Formula & Symmetry & System & Functional & Result & experiment \\
\hline
Li3PrBi2 & P-3m1, #164 & - & PBEsol, at 300 K with vibrations & atomic volume at room temperature with phonon contributions (PBEsol) 23.64 Å^3/atom & volume = 23.38 Å³/atom (200 K, diffraction) \\
SnGeI4 & P2_1, #4 & temperature: 300, doping: 20 & a constant relaxation time in r2SCAN & Seebeck coefficient at room temperature and an electron concentration of 10²⁰ cm⁻³ in the constant relaxation time approximation -214 μV K⁻¹; Seebeck coefficient at room temperature and a hole concentration of 10²⁰ cm⁻³ in the constant relaxation time approximation 154 μV K⁻¹ & - \\
CaMg2Bi2 & P6_3/mmc, #194 & - & r2SCAN+rVV10 & cell volume per atom 30.3 Å^3/atom & CaMg2Bi2 (P-3m1): volume = 29.76 Å³/atom (diffraction) \\
RbSbO3 & Fd-3m, #227 & - & r²SCAN & formation energy from the elements -1.69 eV atom⁻¹ & - \\
24R-SiC & R3m, #160 & - & HSE06 & calculated min. direct gap 3.81 eV & SiC (3C, F-43m): smallest direct gap = 6.0 eV (298 K) \\
GdCo2RhB2 & Cmmm, #65 & - & PBEsol, quasi-harmonic to first order & average linear thermal expansion coefficient at room temperature (PBEsol) 7.7 ppm/K; mean linear CTE (300–1000 K, PBEsol) 8.9 ppm/K; GGA-PBEsol mean Grüneisen coefficient at room temperature 1.63; thermal pressure coefficient αK_T at room temperature (PBEsol) 5.05 MPa/K & - \\
orthorhombic GeSe & - & - & r2SCAN+D4 & DOS effective mass of electrons m_de 0.71 m_e; smallest vertical gap to the next band up among states near the conduction band edge 0.13 eV; electron effective mass in the lightest direction 0.11 m_e; heaviest principal electron mass 1.10 m_e; energy separation to the next conduction band at the CBM 1.56 eV; DOS effective mass m_d* for holes 1.20 m_e & - \\
PbPd4Te3 & Imm2 & - & r²SCAN & cell volume per atom 21.9 Å^3/atom & - \\